MnTe (P63/mmc): theory against experiment

Formation energy. Experiment gives -26.6 kcal/mol, or -0.577 eV/atom (formation enthalpy, 298 K, calorimetry) and -108.7 kJ/mol, or -0.5633 eV/atom (formation enthalpy, powder, 298 K, EMF with liquid electrolyte). Calculations give -0.028 eV/atom with LDA and -0.064 eV/atom with PBEsol.